r²SCAN run on Si3C [P-4m2], +3.6% biaxial strain in the (001) plane finished: strain normal to the (001) plane = -2.261 %
LDA run on RuCoNi2Si8 [P2/m] finished: lattice constant a = 6.637 Å, lattice constant b = 3.773 Å, lattice constant c = 6.637 Å, density = 5.346 g/cm³, mean distance to the nearest neighbour = 2.300 Å, β of the conventional cell = 110.2 °
PBE run on LaOs4Bi12 [No. 204] finished: lowest optical phonon at the zone centre (negative if imaginary) = 20.32 cm⁻¹
CHGNet 0.3.0 (machine-learned potential) run on ZnNi2O4 [No. 227], under biaxial strain of +1% in the (111) plane finished: energy relative to the unstrained cell = -0.838 meV/atom, mean in-plane stress, positive in tension = 1.355 GPa
MACE-MPA-0 (machine-learned potential) run on Ir6PtNi [P-6m2] (remark: without LO-TO splitting) finished: highest zone-center phonon = 186 cm⁻¹
PBEsol run on LaIr3B2 [No. 191] finished: theoretical band gap = 0.00 eV; vs lab value: band gap = 0 eV (CaCu5 type (hP6), a metal, no gap)
PBE run on chalcopyrite AgGaSe2 [I-42d], -3.6% biaxial strain in the (001) plane finished: energy relative to the unstrained cell = 11.96 meV/atom, mean in-plane stress, positive in tension = -2.060 GPa
PBE run on SiO2 [No. 180], pressurized to 5 GPa finished: theoretical band gap = 5.63 eV; vs lab value: SiO2 (quartz, P3121) at ambient pressure: band gap = 9.0 eV (approximate)
MEAM (force field) run on PtNi2 [No. 71], ε_[100] = -3%, uniaxial finished: energy relative to the unstrained cell = 9.583 meV/atom, uniaxial stress, positive in tension = -8.786 GPa
LDA run on Ga2YBN4 [No. 156] finished: theoretical band gap = 1.24 eV
PBEsol run on InGa2P3 [No. 8], ε_[100] = +2.25%, uniaxial finished: theoretical smallest direct gap = 0.989 eV
HSE06@PBE run on Hf2SSe3 [P-3m1], P-3m1 order with 12% unlike pairs finished: theoretical band gap = 1.02 eV; vs lab value: Hf2SSe3 (alloy, P-3m1): band gap = 1.35 eV (300 K, optical absorption edge)
PBEsol run on dolomite-type BaB2TiO6 [R-3], +3% uniaxial strain along [0001] (remark: without LO-TO splitting) finished: highest zone-center phonon = 1214 cm⁻¹
PBE run on Ca2Ni2Zn [No. 15] finished: largest spin moment on one atom = 0.000 μB
r²SCAN run on TiMoRu3Ni3 [No. 99] finished: formation energy = -0.18 eV per atom
PBEsol run on RuCo2Pt3Ni2 [No. 99] finished: density of states within about 0.2 eV of the Fermi level = 1.218 states/eV per atom, spin polarisation near the Fermi level = -34.94 %, largest spin moment on one atom = 1.844 μB